Tl2Fr2I3Br (Pm, no. 6), +2% uniaxial strain along [001] by LC-ωPBE -> theoretical band gap 8.34 eV
RuPtAgAl3 (Amm2) by HSE06 -> theoretical band gap 0.00 eV
In5P4Sb (I-4m2) by HSE06 -> theoretical band gap 0.72 eV
Na2SrSbH (P4/mmm), on the lattice of Na2CaSbH by HSE06 -> theoretical band gap 0.73 eV
PbO (lead monoxide) (Pnma, no. 62), -3% biaxial strain in the (100) plane by LAK -> theoretical band gap 2.08 eV; vs lab value: unstrained PbO (tetragonal alpha-PbO (litharge), P4/nmm): band gap = 1.8 eV (single crystal, reflectivity)
TaSe2 (tantalum diselenide) (R-3m, no. 166), +3.38% shear strain between [1-100] and [11-20] by HSE06+D3(BJ) -> theoretical band gap 0.00 eV; vs lab value: unstrained TaSe2 (phase not stated): band gap = 0 eV (a metal, no gap)
YAl2Sr (Fm-3m, no. 225) by PBEsol -> theoretical band gap 0.00 eV
AlZr2Si2 (Immm, no. 71) by WC -> theoretical band gap 0.00 eV